Si:Al (N_Al = 10^19 cm⁻³, T_growth = 1100 °C) by our DFT code (r²SCAN) → log₁₀ of the hole density in cm⁻³ 19.00, dopant supersaturation -0.248 eV
ScNiGa4 (space group Cmcm), H in an interstitial position (H_i) by DFT (r2SCAN) → H–host binding energy for a single guest atom -0.60 eV, volume occupied by a single inserted H atom 3.9 Å^3, net spin moment change of the simulation cell after inserting one hydrogen atom 0.00 μ_B
H3CO–Si–O–Si(O)–Br dimers at +1% strain by VASP (PBE, initial state) → O 1s core-level shift -0.43 eV, right-atom Si 2p BE shift 1.08 eV
MoTe2 (dopant: Nb, doping density: 10^19.5/cm³, growth: 650 °C at anion share 0.3) by VASP (PBEsol with hybrid band edges) (remark: an upper limit) → log10 of the compensating charge concentration in cm⁻³ 12
Σ5(100) twist boundary in nickel with segregated niobium by our DFT code (PBE) → specific grain-boundary energy 0.804 J/m^2, GB segregation energy -0.582 eV per solute, grain-boundary embrittlement energy E_emb -0.327 eV per solute, segregation energy E_seg of the most weakly bound solute atom -0.582 eV
half-Heusler ZrIrAs by r²SCAN+rVV10 → mass per unit volume 10.45 g/cm³, E_compound − E_competing phases -18 meV/atom, atomization energy per atom 6.59 eV/atom
BaLu9 (space group P-6m2) by DFT-PBE → volume per atom 30.9 Å3/atom
PbS2(112) surface (space group I4/mcm) by r²SCAN+rVV10 → surface energy per unit area 0.41 J/m^2
ThOsGe2 (space group Immm), (001) surface by DFT (r2SCAN) (remark: on (001), nearest to Ge and Th) → energy of dissociatively adsorbed CH4 with adjacent fragments, using the r²SCAN functional 0.32 eV
ThAu2Cd (space group Fm-3m) by DFT (r2SCAN) → mass per unit volume 13.63 g/cm³, E_compound − E_competing phases -46 meV/atom, atomization energy per atom 4.10 eV/atom, density of states at the Fermi energy 0.47 per eV per atom
Ca3Pb2Bi2O12 (space group P1) by hybrid DFT (HSE06) → calculated direct gap Eg^dir 1.61 eV
Pb2Al2O5 (space group Ima2) by DFT (r2SCAN) → formation enthalpy -2.24 eV/atom
B2 PdCu (space group Pm-3m) by DFT (r2SCAN) → mass per unit volume 10.67 g/cm³, E_compound − E_competing phases -15 meV/atom, atomization energy per atom 4.12 eV/atom, density of states at the Fermi energy 0.55 per eV per atom
GaAs with 20% GaP, doped with 10^16.7 cm⁻³ Hg, grown at 1000 °C with anion share 0.4 by VASP (PBEsol with hybrid band edges) → log₁₀ of the hole density in cm⁻³ 16.65, dopant supersaturation -0.534 eV
RhSiTe (space group P-3m1) by r²SCAN+D4 → formation enthalpy -0.19 eV/atom
BaLa3Al4Ge2(001) surface (space group Amm2) by RPBE → RPBE-calculated nitrogen adsorption energy ΔE_N* -0.33 eV
AcThB2C2 (space group C2/m) by DFT (r2SCAN) → mass per unit volume 8.25 g/cm³, atomization energy per atom 6.62 eV/atom, density of states at the Fermi energy 0.306 per eV per atom
cubic perovskite CsMgF3 by DFT (r2SCAN) → volume per atom 14.8 Å3/atom
Na2Ca3S4 (space group R-3m) by hybrid DFT (HSE06) → calculated energy gap 3.92 eV
Li2GeO3 (space group C2/m) by hybrid DFT (HSE06) → calculated energy gap 6.42 eV [lab value: Li2GeO3 (Cmc21): optical gap = 6.0 eV]
CdGaI3 (space group R-3), (0001) surface by r²SCAN+rVV10 → surface energy per unit area 0.16 J/m^2
KLiO (space group Cmce) by optB86b-vdW → net magnetic moment μ 0.00 μB per atom
La5Pb3Se(10-10) surface (space group P6_3/mcm) by DFT-PBE → WF 3.80 eV
Ba3PdO (space group R-3c), (10-11) surface by r²SCAN+rVV10 → surface energy per unit area 0.55 J/m^2
Ga2AsP (thickness 1.7 um, dopant conc. 1E+15 cm-3) by DFT-PBEsol → energy of formation from the binary constituents 8.4 meV/atom
ScCuSn (space group P6_3mc) by hybrid DFT (HSE06) → calculated energy gap 0.00 eV
Rh9Te2 (space group P-3), spin-restricted by DFT (r2SCAN) → mass per unit volume 9.45 g/cm³, atomization energy per atom 4.82 eV/atom, density of states at the Fermi energy 1.096 per eV per atom
beryllium-doped InAs containing 47 mol% GaAs, with a dopant concentration of 10^19.2 cm⁻³, after growth in 10^−1 bar of hydrogen at 500 °C and anion share 0.8 followed by annealing at 400 °C by HSE (33% exact exchange) defect and phase energies with PBEsol corrections in mass action → log₁₀ of the solubility C_sol in cm⁻³ 17.60, dopant supersaturation 0.497 eV
BaNiSi (space group Pnma) by DFT (r2SCAN) → mass per unit volume 4.85 g/cm³, E_compound − E_competing phases 54 meV/atom, atomization energy per atom 4.26 eV/atom, density of states at the Fermi energy 0.42 per eV per atom
Zr3AuO (space group P4/mmm) by DFT (r2SCAN) → net magnetic moment μ 0.00 μB per atom
Nd3YTi4O14 (space group R-3m) by DFT (r2SCAN) → mass per unit volume 5.75 g/cm³, E_compound − E_competing phases 35 meV/atom
Cu: the Cu(111) surface with 2 C and 3 O added, structure 0f4217 by DFT (r2SCAN) → E_rel (start = 0) -0.81 eV